Simulation summary

Crystal	Symmetry	Case	Method	Remark	Result	expt.
rhombohedral Ge$_{2}$PbSi$_{7}$	R3m, no. 160	-	DFT-PBEsol	-	calculated VBM–CBM gap 0.00 eV	-
GaAlO3	R32	+1.5% biaxial strain in the (0001) plane	DFT-PBEsol	-	strain component in the direction normal to (0001) -0.936 %	-
SnO	-	sheet, +1.5% uniaxial strain along a shortest lattice vector	HSE06@PBE	-	electron affinity 2.18 eV	-
monoclinic AuCu$_{3}$Sn$_{4}$	P2/m, no. 10	+3% uniaxial strain along [100]	DFT-PBEsol	-	cell volume per atom 19.6 Å3/atom	-
rhombohedral Hg$_{4}$P	R$\bar{3}$m, no. 166	-	DFT-PBE	-	DOS within ~0.2 eV of E$_{F}$ 0.507 states/eV per atom	-
NbSSe	-	isolated sheet	DFT-PBE	-	DOS within ~0.2 eV of E$_{F}$ 0.935 states/eV per atom; mean in-plane stiffness (2D Young's modulus) 84.37 N/m	-
BaSrHf2O6	Amm2	+2% biaxial strain in the (001) plane	DFT (LDA)	-	d$_{max}$ from Sr to its first coordination shell 2.950 Å; strain component in the direction normal to (001) -1.381 %	-
trigonal Ge$_{3}$Pd$_{6}$Si$_{3}$Ti	P3m1, no. 156	-	RPBE	not the ground state	magnetic moment 0.08 μB per atom	-
rhombohedral N$_{2}$RuZr	R$\bar{3}$m, no. 166	-3% uniaxial strain along [11-20]	optB88-vdW	-	cell volume per atom 10.6 Å3/atom	-
alpha-magnesium	-	-1% biaxial strain in the (0001) plane	PET-OMAD-S (machine-learned potential)	without LO-TO splitting	highest-frequency Γ mode without LO–TO splitting 251 1/cm	unstrained Mg (hcp, P63/mmc): highest zone-centre phonon 7.23 THz (290 K, Γ3+ mode, from force-constant fit to measured phonon data)
Hf1 Sn1 Te8 Zr2	-	isolated sheet, under an in-plane biaxial strain of -1.6%	DFT-PBE	-	elastic strain energy 4.295 meV atom⁻¹; avg. in-plane σ$_{2D}$ (tension > 0) -0.927 N/m	-
orthorhombic Hf$_{2}$NbO$_{8}$Ti	Cmm2, no. 35	-	MACE-MPA-0 (machine-learned potential)	-	cell volume per atom 12.2 Å3/atom	-
hexagonal thorium monosilicide (ThSi)	P6$_{3}$/mmc, no. 194	-	DFT (LDA)	-	cell volume per atom 32.1 Å3/atom	ThSi (Pnma): volume 24.08 Å³/atom (diffraction)
trigonal CdHg$_{3}$O$_{6}$Zn$_{2}$	P3m1, no. 156	at 12 GPa	DFT-r2SCAN	-	volume change -10.07 %	-
rhombohedral Ga$_{7}$N$_{2}$P$_{5}$	R3m, no. 160	+1.5% biaxial strain in the (0001) plane, other dimensions held	GFN1-xTB (tight binding)	-	elastic strain energy 4.794 meV atom⁻¹; mean in-plane normal stress in the tension-positive convention 2.470 GPa	-
orthorhombic ordered Sn$_{0.5}$Si$_{0.5}$O$_{2}$	Cmmm, no. 65	on the lattice of SnGeO4	DFT-r2SCAN	doubtful: two programs disagree under PBEsol	calculated VBM–CBM gap 1.93 eV	-
orthorhombic Hf$_{4}$Ta$_{3}$	Imm2, no. 44	at 3 GPa	DFT (LDA)	-	calculated VBM–CBM gap 0.00 eV	-
monoclinic AgH$_{3}$Li$_{2}$	C2/m, no. 12	-	HSE06@PBE	-	calculated VBM–CBM gap 1.79 eV	-
fcc tin	-	-	DFT (LDA)	-	cell volume per atom 26.6 Å3/atom	Sn (I41/amd): volume 27.05 Å³/atom (diffraction)
hexagonal lead telluride (PbTe)	P6$_{3}$/mmc, no. 194	-	DFT-PBEsol	doubtful: it includes the strain energy of another functional's geometry	energy difference ΔE vs. the rock salt (B1) structure 41.02 meV atom⁻¹	-
TaNbNi6	Pmm2	+1.5% biaxial strain in the (100) plane	rSCAN	-	DOS within ~0.2 eV of E$_{F}$ 0.608 states/eV per atom; elastic strain energy 7.011 meV atom⁻¹; mean in-plane normal stress in the tension-positive convention 6.005 GPa	-
zinc-blende InSb	F-43m	+0.8% uniaxial strain along [111]	DFT (LDA)	-	elastic strain energy 0.460 meV atom⁻¹; uniaxial tensile stress (negative in compression) 0.559 GPa	-
rhombohedral ClCs$_{2}$F	R$\bar{3}$m, no. 166	+2.4% biaxial strain in the (0001) plane	DFT-PBEsol	-	elastic strain energy 2.671 meV atom⁻¹; mean in-plane normal stress in the tension-positive convention 0.550 GPa	-
orthorhombic Al$_{2}$As$_{3}$Ga	Imm2, no. 44	-	PET-OMat-S (machine-learned potential)	-	K$_{0}$ 64 GPa	-